LDA+U gives Ge1 Nd1 Si1 (space group Cmcm, orthorhombic) a net magnetization of 1.04 Bohr magnetons per atom.
v2-sregTM predicts that intermetallic PuGa (space group Pm-3m, cubic) has a net magnetization of 2.70 Bohr magnetons per atom.
r2SCAN predicts that intermetallic MnNi5Cu2 (space group I4/mmm, tetragonal) (at 4 gigapascals) has a net magnetization of 0.79 Bohr magnetons per atom.
r2SCAN gives CrCo2Ge (space group P4/mmm) (-0.8% biaxial strain in the (110) plane) a net magnetization of 1.00 Bohr magnetons per atom.
r2SCAN gives MnNi10 (space group C2/m) (+1.2% uniaxial strain along [010]) a net magnetization of 0.94 Bohr magnetons per atom.
PBEsol gives As1 Te1 U1 (space group I4/mmm, tetragonal) a net magnetization of 0.66 Bohr magnetons per atom. In the lab, it shows a saturation moment per atom of 0.43 μB (magnetization).
BEEF-vdW gives intermetallic Pt7Ni (space group Fm-3m, cubic) (antiferromagnetic order between adjacent (111) planes) a net magnetization of 0.00 Bohr magnetons per atom.
WC predicts that intermetallic TiNiCo6 (space group I4/mmm, tetragonal) has a net magnetization of 1.04 Bohr magnetons per atom.
r2SCAN predicts that intermetallic Fe2Pt3Co7 (space group C2/m, monoclinic) has a net magnetization of 1.74 Bohr magnetons per atom.
PBEsol gives Fe1 O6 Sb2 (space group P4_2/mnm, tetragonal) a net magnetization of 0.46 Bohr magnetons per atom.
optB86b-vdW+SOC gives Pt3Ni3Zn2 (space group Pmmm) a net magnetization of 0.18 Bohr magnetons per atom.
PBEsol predicts that Ca2CoNi3 (space group C2/m) (+2.4% uniaxial strain along [010]) has a net magnetization of 0.00 Bohr magnetons per atom.